Calculated properties

Compound & Symmetry & Case & Functional & Result & measured \\
\hline
AlTiTaO6 & P-421m & - & G0W0 from r2SCAN & calculated G0W0 band gap to which the spectrum is shifted 4.27 eV; calculated electronic energy gap E_g in the G0W0 approximation 4.27 eV & - \\
NaBaSb & P-62m, hexagonal & - & G0W0 from r2SCAN & calculated G0W0 band gap to which the spectrum is shifted 1.70 eV; calculated electronic energy gap E_g in the G0W0 approximation 1.70 eV & - \\
LiCa3SnSb & Pmc21, orthorhombic & gap: G0W0, wavelength: 1064, thickness: 500 & G0W0 from r2SCAN & calculated G0W0 band gap to which the spectrum is shifted 0.96 eV; calculated electronic energy gap E_g in the G0W0 approximation 0.96 eV & - \\
Ba3Si2O4Te3 & R3m, rhombohedral & - & G0W0 from r2SCAN & calculated G0W0 band gap to which the spectrum is shifted 3.67 eV; calculated electronic energy gap E_g in the G0W0 approximation 3.67 eV & - \\
double perovskite Ba2MgMoO6 & - & gap: G0W0, wavelength: 589, thickness: 500 & G0W0 from r2SCAN & calculated G0W0 band gap to which the spectrum is shifted 3.80 eV & band gap = 2.7 eV (powder, diffuse reflectance) \\
Ba3Sc2O5Te & P4/mmm & - & G0W0 from r2SCAN & calculated G0W0 band gap to which the spectrum is shifted 3.46 eV; calculated electronic energy gap E_g in the G0W0 approximation 3.46 eV & - \\
KTaMoO6 & Cmm2, orthorhombic & gap: G0W0, wavelength: 285, thickness: 500 & G0W0 from r2SCAN & calculated G0W0 band gap to which the spectrum is shifted 3.07 eV; calculated electronic energy gap E_g in the G0W0 approximation 3.07 eV & - \\
MgTiCl6 & R3, rhombohedral & gap: G0W0, wavelength: 238, thickness: 500 & G0W0 from r2SCAN & calculated G0W0 band gap to which the spectrum is shifted 4.44 eV & - \\
Ba2TiSnO6 & R-3m, rhombohedral & - & G0W0 from r2SCAN & calculated G0W0 band gap to which the spectrum is shifted 4.31 eV; calculated electronic energy gap E_g in the G0W0 approximation 4.31 eV & - \\
K4TaSe4F & P-43m, cubic & gap: G0W0, wavelength: 589, thickness: 500 & G0W0 from r2SCAN & calculated G0W0 band gap to which the spectrum is shifted 4.44 eV & - \\
NaTaMoO6 & R3, rhombohedral & - & G0W0 from r2SCAN & calculated G0W0 band gap to which the spectrum is shifted 3.71 eV; calculated electronic energy gap E_g in the G0W0 approximation 3.71 eV & - \\
Ba3LuSb2O9 & Immm, orthorhombic & gap: G0W0, wavelength: 311, thickness: 500 & G0W0 from r2SCAN & calculated G0W0 band gap to which the spectrum is shifted 3.36 eV & - \\